{"compound": "SnSiO4", "space_group": "P21", "system": "point defect P_O (site 7 of 8), 1 out of 16", "method": "r2SCAN+D3(BJ)", "calculated largest energy gap near the Fermi level [eV]": 1.938, "calculated energy gap between occupied and unoccupied states [eV]": 1.938}
{"compound": "Sn3ZnO4", "space_group": "Pmm2", "system": "sheet, 2 layers", "method": "HSE06@PBE", "remark": "doubtful", "E_vac − E_CBM [eV]": 2.71}
{"compound": "Cu2TlSe2", "space_group": "I4/mmm", "method": "r²SCAN", "mean density of states in a window of roughly ±0.2 eV centred on EF [states/eV per atom]": 0.451}
{"compound": "CoTi", "space_group": "Pm-3m", "experiment": "Debye temperature = 400 K (from elastic constants, quoted from Siethoff)", "method": "PET-OMat-S (machine-learned potential)", "polycrystalline longitudinal sound velocity [km s⁻¹]": 5.849, "aggregate shear-wave velocity VS [km s⁻¹]": 3.046, "θD from the mean sound velocity [K]": 428.8}
{"compound": "TiPt2TeSSe4", "system": "sheet", "method": "r²SCAN", "calculated E_gap [eV]": 0.22}
{"compound": "Be2Br3Cl", "space_group": "Cm", "method": "HSE06", "calculated E_gap [eV]": 6.67}
{"compound": "GaAl2PAs2", "space_group": "P3m1", "system": "neutral As vacancy (next to 1 Al and 3 Ga), 24-atom cell", "method": "PBE", "remark": "doubtful", "net spin magnetisation per cell [μB]": 0.150, "highest spin moment of any atom [μB]": 0.015}
{"compound": "Na4SSe", "space_group": "P4/mmm", "system": "(101) facet, 7.7-Å-thick slab", "method": "LAK", "remark": "doubtful: it includes the strain energy of another functional's geometry", "E_surf [J/m^2]": 0.30}
{"compound": "rock-salt CaO", "space_group": "Fm-3m", "system": "(110) surface, 3.4 Å film", "method": "PBE0@PBE", "E_vac − E_VBM [eV]": 5.44}
{"compound": "4H-SiC", "system": "(10-10) facet, 5.3-Å-thick slab passivated with hydrogen", "experiment": "bulk SiC (cubic, F-43m): smallest direct gap = 6.0 eV (300 K)", "method": "GLLB-SC", "calculated direct gap Eg,dir [eV]": 5.007}
{"compound": "Mg2Si", "space_group": "Fm-3m", "system": "(110) facet, 11.2-Å-thick slab", "experiment": "bulk Mg2Si (antifluorite, Fm-3m): band gap = 0.78 eV", "method": "r2SCAN+D3(BJ)", "calculated E_gap [eV]": 0.61}
{"compound": "Ni2GaAs", "space_group": "Pmn21", "method": "MACE-MPA-0 (machine-learned potential)", "remark": "without LO-TO splitting", "highest Γ-point phonon frequency [1/cm]": 234}
{"compound": "LuTiB4", "space_group": "Immm", "method": "PBEsol", "avg. distance from Ti to its 12 NNs [Å]": 2.482}
{"compound": "GeSiCSn", "space_group": "P3m1", "system": "point defect Sb_Sn, 1 out of 9", "method": "PBEsol", "substitutional energy [eV]": 1.28}
{"compound": "ZrTiSi4", "space_group": "Amm2", "system": "point defect Sb_Si (site 4 of 4), 1 out of 20", "method": "r²SCAN", "mean density of states in a window of roughly ±0.4 eV centred on EF [states/eV per atom]": 0.293}
{"compound": "Rh2SbSe8", "space_group": "P-1", "method": "PBE", "aggregate shear-wave velocity VS [km s⁻¹]": 2.103, "θD from the mean sound velocity [K]": 246.2}